| Compound | Symmetry | Case | experiment | Method | Remark | Result |
|---|---|---|---|---|---|---|
| MgPb7Se8 | P-1 | tin substitutional on lead (SnPb) (site 3 of 4), 1/14 substitution | - | RS-DDH+SOC | - | theoretical largest gap near EF 0.252 eV; theoretical electronic gap between occupied and empty levels 0.252 eV |
| tetragonal strontium stannate | - | - | SrSnO3 (Pnma): volume 13.07 Å³/atom (diffraction) | optB88-vdW | - | mean atomic volume 13.9 Å³ per atom |
| Br2HK | I4/mcm | (100) surface, d_slab = 7.3 Å | - | TASK | - | ionisation energy 7.43 eV |
| Ag2Cs3KSb2 | Pm | neutral antimony on the silver site (SbAg), supercell of 32 atoms | - | DSH | - | theoretical largest gap near EF 1.625 eV; theoretical electronic gap between occupied and empty levels 1.625 eV |
| Al5NiRh6 | Cmmm | (010) surface, d_slab = 6.3 Å | - | HSE06 | doubtful: it includes the strain energy of another functional's geometry | E_surf 2.26 J m⁻² |
| Rh6SnW | P4/mmm | molybdenum substitutional on tungsten (MoW), 1/4 substitution | - | GGA-PBEsol | - | electronic density of states near the Fermi level (within about 0.4 eV) 0.692 states/eV per atom |
| BeHg3S4 | P-43m | - | - | HSE06 | - | theoretical E_gap 1.38 eV |
| HfPd6Zn5 | Cmmm | neutral Hf-on-Zn antisite (site 1 of 3), 36-atom cell | - | r²SCAN | - | electronic density of states near the Fermi level (within about 0.4 eV) 0.389 states/eV per atom |
| Be2MgSe3 | Cc | (010) surface, d_slab = 11.5 Å | - | HSEsol | doubtful: it includes the strain energy of another functional's geometry | E_surf 0.54 J m⁻² |
| YAgHfS4 | Imma | Ta substituting for Hf, 12.5% Ta | - | r²SCAN | - | unit-cell edge length a 7.518 Å; cell length b 7.907 Å; unit-cell edge length c 10.98 Å; average distance from the dopant site to its 6 nearest neighbors 2.507 Å; ΔV_atom/V_atom -0.536 % |
| Ag4Br3I | I-42m | neutral iodine-site vacancy (VI), supercell of 32 atoms | - | BEEF-vdW | - | theoretical electronic gap between occupied and empty levels 0.000 eV |
| In2Ni4Sr | I4/mcm | (101) surface, d_slab = 11.0 Å | - | HSE06 | doubtful: it includes the strain energy of another functional's geometry | E_surf 1.07 J m⁻² |
| BaCuSbSe3 | P-1 | cadmium substitutional on antimony (CdSb), 1/6 substitution | - | r²SCAN+SOC | doubtful: it includes the strain energy of another functional's geometry | substitutional energy -1.06 eV |
| aluminum monoxycarbide | R-3m | germanium substitutional on aluminum (GeAl) (next to 6 C), 1/16 substitution | - | LDA | doubtful: it includes the strain energy of another functional's geometry | substitutional energy 3.58 eV |
| AgScSrTe3 | P21/m | (001) surface, d_slab = 9.5 Å | - | HISS+SOC | - | ionisation energy 5.61 eV |
| S2Sb | - | bismuth substitutional on sulfur (BiS) (next to 1 Sb) in a sheet, 1/20 substitution | - | GGA-PBEsol | - | substitutional energy 1.61 eV |